Within PET-OMAD-S (machine-learned potential), LiSSb in C2/m, #12 (under 3 GPa pressure) is found to have a lowest optical phonon frequency at Γ (imaginary shown as negative) of 95.76 cm⁻¹.
Within PET-OMat-S (machine-learned potential), Mg$_3$Si$_2$ in P4/mbm, #127 is found to have a C44 of 23.11 GPa, an isotropic Poisson ratio (VRH) of 0.288, a longitudinal wave speed c$_L$ in a polycrystal of 6.697 km s⁻¹, an aggregate shear-wave velocity V$_S$ of 3.652 km s⁻¹ and a Debye temperature derived from elastic moduli of 452.8 K.
Within MACE-MPA-0 (machine-learned potential), tetragonal OPd is found to have a volume per atom of 13.0 Å³ per atom. Experiment gives it a volume of 12.23 Å³/atom (diffraction).
Within GFN1-xTB (tight binding), Nb in Im-3m is found to have a volume per atom of 19.0 Å³ per atom. In the lab, it shows a volume of 18.56 Å³/atom (diffraction).
Mg5CdPt4Au2 in I4/mmm (at 5 GPa) was studied in HSEsol, where its computed bandgap energy equals 0.00 eV.
MgMnTeO6 in P312 was studied in LDA+U (remark: not the ground state; without LO-TO splitting), where its highest phonon wavenumber at q = 0 (without LO–TO splitting) equals 692 cm⁻¹.
Within r²SCAN, CsKS in R-3m is found to have a density of 2.843 g/cm^3, a mean NN distance of 3.242 Å, an a of 5.465 Å, a lattice parameter c of 27.64 Å and an avg. NN distance at the K site (4 neighbors) of 3.276 Å.
SnPbSi2Se6 in P312 was studied in rVV10, where its lowest optical phonon frequency at Γ (imaginary shown as negative) equals 26.73 cm⁻¹.
Rh5Ni in P4/mmm (at 4 GPa) was studied in PBEsol, where its lowest optical phonon frequency at Γ (imaginary shown as negative) equals 103.7 cm⁻¹.
B7NP6 in I-4m2 was studied in mTASK, where its conduction-band effective mass equals 0.31 m_0.
Cr$_2$NiPdPt$_4$ in I4/mmm, #139 was studied in PBEsol+DMFT, where its largest long-lived d-shell local moment in the paramagnetic state equals 3.530 μ_B and its maximum instantaneous local moment of a d shell equals 3.772 μ_B.
Within r2SCAN0, C$_3$GeSi$_4$ in I$\bar{4}$2m, #121 (under 7.5 GPa pressure) is found to have a computed minimum direct band gap of 1.549 eV.
AuRhS$_2$ in R$\bar{3}$m, #166 was studied in HSE06, where its computed bandgap energy equals 1.67 eV.
PdNiAuIn in Pmmm (-2% biaxial strain in the (001) plane) was studied in PBEsol, where its lowest optical phonon frequency at Γ (imaginary shown as negative) equals 91.53 cm⁻¹.
A15 V3Ga in Pm-3n (-1.5% biaxial strain in the (001) plane) was studied in r²SCAN (remark: without LO-TO splitting), where its highest phonon wavenumber at q = 0 (without LO–TO splitting) equals 270 cm⁻¹.
Ca2BeSbBi in Cmc21 was studied in MS-B86bl (remark: doubtful: it includes the strain energy of another functional's geometry), where its enthalpy of formation equals -0.59 eV/atom.
TiGe in Cmcm was studied in HSE06, where its volume per atom equals 15.8 Å³ per atom.
As$_2$O$_2$Sr$_2$Te$_3$ in C2/m, #12 was studied in HSE06, where its computed bandgap energy equals 0.77 eV.
S$_5$TeTi$_2$W in P3m1, #156 was studied in HSEsol, where its computed bandgap energy equals 0.00 eV.
Within r²SCAN, AlGaLiSc in Pmmm, #47 is found to have a computed bandgap energy of 0.00 eV.
As$_3$Cd$_2$Cs$_4$Mg$_2$P in Fmm2, #42 was studied in PBEsol, where its direction-averaged hole mass m$_h$ (harmonic mean) equals 0.509 m_0 and its mixing enthalpy with respect to P$\bar{4}$m2 Cs$_2$MgCdP$_2$ and P$\bar{4}$m2 Cs$_2$MgCdAs$_2$ equals 1.600 meV atom⁻¹.
Within r2SCAN+D3(BJ), Al$_3$InSb$_4$ in P$\bar{4}$3m, #215 is found to have a volume per atom of 30.4 Å³ per atom.
Within HSE03, CdSe$_4$Sn$_3$ in P4/mmm, #123 is found to have a lowest optical phonon frequency at Γ (imaginary shown as negative) of -37.33 cm⁻¹.
Within PET-OMat-S (machine-learned potential), CGe$_4$Si$_3$ in Pm, #6 (-3.6% equibiaxial strain in (100)) is found to have a lowest optical phonon frequency at Γ (imaginary shown as negative) of 23.16 cm⁻¹.